Computed values

At the DFT (PBEsol) level, TiPtSi [Pnma] (+3% biaxial strain in the (001) plane) shows a lattice constant a of 6.491 Å, a lattice constant b of 3.893 Å, a lattice constant c of 7.179 Å, a density of 9.923 g/cm³, a mean distance to the nearest neighbour of 2.466 Å and a shortest distance from Ti to its first shell of neighbours of 2.627 Å. Measurements on TiPtSi (Pnma) find a = 6.335, b = 3.801, c = 7.336 Å (powder XRD, on the paper's own axes).
According to DFT (PBEsol), monoclinic Cs2HgCl4 [P2_1, no. 4] (biaxial ε_∥ = -0.8%, (010) plane) has a volume of 35 Å³/atom. Experiment gives unstrained Cs2HgCl4 (Pnma) a volume of 35.76 Å³/atom (295 K, diffraction).
At the r2SCAN meta-GGA level, monoclinic Nb2TiWO8 [Cm, no. 8] (9 GPa) (remark: doubtful: the cells may differ in a second way, such as a distortion that only some of them made, so their differences needn't come from the stated change) shows a density of states within about 0.4 eV of the Fermi level of 0.272 states/eV per atom.
At the RPBE level, L12 Pd3Au [Pm-3m, no. 221] (remark: doubtful) shows a mean Fermi velocity of 2.493 10⁵ m/s.
According to B3LYP, orthorhombic FeSb2S4 [Pnma, no. 62] (3 GPa) (remark: doubtful: the step to a band edge, which was taken from another method's bands, may not hold here) has a calculated band gap of 1.6 eV.
At the PW91 level, Si4Ge3 [C2/m] shows a density of states within about 0.2 eV of the Fermi level of 0.330 states/eV per atom.
At the HSE06@PBE level, rhombohedral ordered LiTa0.5Nb0.5O3 [R3, no. 146] shows a calculated band gap of 6.0 eV.
According to DFT (PBE), double perovskite LiLa2TaO6 (biaxial ε_∥ = +2%, (001) plane) has a calculated smallest direct gap of 3.949 eV.
According to HSE06@PBE, orthorhombic Ge2N2O [Cmc2_1, no. 36] (+1% [010] uniaxial strain) has a calculated band gap of 4.1 eV.
According to PBE+D3(BJ), trigonal ordered In0.75Ga0.25Se0.5S0.5 [P3m1, no. 156] (biaxial ε_∥ = -1.5%, (0001) plane) has a volume of 26 Å³/atom.
According to r2SCAN meta-GGA, HgGa2S4 [Fmm2] has a calculated band gap of 1.8 eV. Measurements on HgGa2S4 (I-4) find a band gap of 2.84 eV (300 K, same data interpreted as direct gap, unpolarized, optical measurements).
According to DFT-LDA, orthorhombic Bi2Se3 [Pnma, no. 62] (-4.5% biaxial strain in (010), no Poisson relaxation) has an electron effective mass of 0.25 m_e. As measured, unstrained Bi2Se3 (trigonal, R-3m) has an electron mass of 0.15 m_e (density-of-states).
At the DFT (PBEsol) level, trigonal ordered In0.5Ga0.5P0.5As0.5 [P3m1, no. 156] (biaxial ε_∥ = +2.4%, (0001) plane) shows a strain normal to the (0001) plane of -1.102 %.
At the MACE-MPA-0 (machine-learned potential) level, GaAlO3 [R3m] (-1% biaxial strain in the (0001) plane) shows a volume of 10 Å³/atom.
According to r2SCAN meta-GGA, monoclinic ZrVTi2Ge2Si6 [C2, no. 5] has a mean distance from the V site to its 10 nearest neighbours of 2.657 Å.
According to HSE06@PBE, hexagonal K3ClBr2 [P-6m2, no. 187] has a calculated band gap of 5.6 eV.
According to DFT (PBE), monoclinic ordered Ge1.5Si1.5N4 [Pm, no. 6] (biaxial ε_∥ = -1%, (001) plane) has a calculated smallest direct gap of 3.129 eV.
At the revPBE+D3 level, monoclinic SnGeSi4O12 [C2, no. 5] (biaxial ε_∥ = -1%, (001) plane) shows a calculated smallest direct gap of 3.803 eV.
According to r2SCAN+rVV10, rhombohedral ReAu2Cl6 [R-3, no. 148] (remark: not the ground state) has a magnetic moment of 0.3 μB/atom.
At the DFT (PBEsol) level, monoclinic ordered RuGe0.5Si0.5 [P2_1, no. 4] shows a volume of 14 Å³/atom.
According to DFT (PBEsol), monoclinic ordered Sn0.5625Si0.4375 [Pm, no. 6] has a volume of 28 Å³/atom.
At the revPBE level, trigonal GaAlCO [P3m1, no. 156] shows a density of states within about 0.2 eV of the Fermi level of 0.093 states/eV per atom, a shear modulus (Hill average) of 55.83 GPa, a Young's modulus (Hill average) of 141.9 GPa, an elastic constant C11 of 253.8 GPa, an elastic constant C12 of 122.1 GPa and an elastic constant C13 of 61.61 GPa.
At the DFT (PBEsol) level, Pt2Ir2SiGe3 [Pm] (on the lattice of Pt2Ni2SiGe3) shows a density of states within about 0.2 eV of the Fermi level of 0.152 states/eV per atom.
According to HSE06@PBE, a free-standing 2D crystal of GeSe (isotropic in-plane strain of +1.6%) has a calculated band gap of 1.4 eV.